Computed values

| formula | space group | system | method | remark | result | lab value |
|---|---|---|---|---|---|---|
| Mg<sub>3</sub>Se<sub>2</sub>S | #9 | - | DFT-r2SCAN | - | volume 25.0 Å3/atom | - |
| MgZr5N6 | C2/m | (131) surface | DFT-r2SCAN | - | work function Φ 2.09 eV | - |
| AgTe<sub>5</sub> | #63 | (021) face | DFT-r2SCAN | - | work function Φ 4.72 eV | - |
| Cu<sub>2</sub>Ga<sub>2</sub>Te<sub>3</sub>S | #5 | (30-1) face | r2SCAN+rVV10 | - | surface energy σ 0.56 J/m² | - |
| CuPdS2 | P42/mmc | (101) surface | DFT-r2SCAN | - | surface energy σ 0.60 J/m² | - |
| MnNb2O6 | Pbcn | - | DFT-r2SCAN | - | formation enthalpy -2.76 eV per atom | - |
| MgCoO<sub>2</sub> | #123 | - | r2SCAN+U | - | density 5.05 g/cm^3; energy relative to competing phases -3 meV atom⁻¹ | - |
| BaAl<sub>2</sub>O<sub>4</sub> | #182 | - | DFT-r2SCAN | - | shear modulus 40 GPa; E 105 GPa | - |
| CaFeO(AsO4) | C2/c | - | r2SCAN+U | - | net magnetic moment μ 0.00 μB/atom | - |
| double perovskite Ba<sub>2</sub>ZnMoO<sub>6</sub> | - | - | DFT-r2SCAN | - | shear modulus 63 GPa; E 165 GPa | - |
| BiInO<sub>2</sub> | #166 | (01-12) face | r2SCAN+rVV10 | - | work function Φ 3.86 eV | - |
| Sr<sub>6</sub>ZrO<sub>8</sub> | #225 | - | the RPA on formation and cohesion (on r2SCAN's orbitals) | from hcp Zr | E<sub>f</sub> (RPA) -3.20 eV per atom | - |
| tetragonal zircon BiVO<sub>4</sub> | #141 | (100) face | DFT-r2SCAN | - | surface energy σ 0.38 J/m² | - |
| Rb2NaCrF6 | Fm-3m | - | r2SCAN+U | - | formation enthalpy -3.15 eV per atom | - |
| CoNi | #187 | - | DFT-r2SCAN | - | shear modulus 101 GPa; E 263 GPa | CoNi (fcc, Fm-3m): shear modulus = 69.6 GPa, Young's modulus = 183.4 GPa (tensile test) |
| Rb<sub>2</sub>HfF<sub>6</sub> | #164 | - | DFT-r2SCAN | - | formation enthalpy -3.70 eV per atom | - |
| Tl<sub>2</sub>SnSe<sub>5</sub> | #140 | - | G0W0@HSE06 with spin-orbit coupling | - | signed inversion gap at the G0W0 level (negative when bands are inverted) 1.17 eV; G₀W₀ margin of the topological class 1.17 eV | - |
| monazite-type CaSeO<sub>4</sub> | - | - | DFT-r2SCAN | - | shear modulus 34 GPa; E 87 GPa | - |
| Zn<sub>2</sub>Sn<sub>2</sub>As<sub>3</sub>P | #5 | - | r2SCAN+rVV10 | - | net magnetic moment μ 0.00 μB/atom | - |
| Ba3Ta4O12 | P-6m2 | - | derived from the RPA on formation and cohesion (on r2SCAN's orbitals) | - | ΔE<sub>f</sub> per O atom (RPA) -4.86 eV | - |
| rutile GeO2 | P42/mnm | no spin | DFT-r2SCAN | - | volume 9.4 Å3/atom | GeO2 (P42/mnm): volume = 9.23 Å³/atom (diffraction) |
| spinel MgV2O4 | Fd-3m | (100) surface | DFT-r2SCAN | - | valence band maximum below the vacuum level 3.49 eV | - |
| SiAsS | #12 | - | AFQMC on cohesion (with the RPA's size correction) | - | AFQMC cohesive energy 3.973 eV per atom; correlation share of E<sub>coh</sub> 48 % | - |
| Ag<sub>3</sub>Au<sub>3</sub>In | #176 | (0001) face | DFT-r2SCAN | - | surface energy σ 0.80 J/m² | - |